Simulation summary

| Formula | Space group | System | Functional | Remark | Mean atomic volume [Å³ per atom] | experimental value |
|---|---|---|---|---|---|---|
| CdI2-type HfSe2 | - | - | PET-OMat-S+D3(BJ) (machine-learned potential) | - | 24 | - |
| TiTaNbCo9 | P4mm | +1% biaxial strain in the (001) plane | PET-OMat-S (machine-learned potential) | - | 12 | - |
| Mo4S7Se | P3m1 | -3% biaxial strain in the (0001) plane | PBE+D3(BJ) | - | 17 | - |
| InGaSSe | P3m1 | - | LDA | - | 24 | - |
| Al3As2Sb | P3m1 | - | PET-OMat-S (machine-learned potential) | - | 26 | - |
| ScAlN2 | I41/amd | - | SevenNet-0 (machine-learned potential) | - | 10 | - |
| Cu | Fm-3m | +1% biaxial strain in the (001) plane | GGA-PBE | - | 12 | unstrained Cu (Fm-3m): volume = 11.81 Å³/atom (diffraction) |
| Ba2TiSnO6 | P4/mmm | +1.5% uniaxial strain along [110] | GGA-PBEsol | - | 13 | - |
| In5Ga3Se6S2 | P3m1 | +1.6% uniaxial strain along [0001] | PET-MAD-S 1.6+D3(BJ) (machine-learned potential) | - | 27 | - |
| Nd2CoO4 | Fmmm | - | PET-OMat-S (machine-learned potential) | not the ground state | 13 | - |
| BaB6 | Pm-3m | - | GGA-PBEsol | - | 11 | volume = 11.11 Å³/atom (diffraction) |
| Sc2AlN3 | I4/mmm | - | PET-MAD-S 1.6 (machine-learned potential) | - | 10 | - |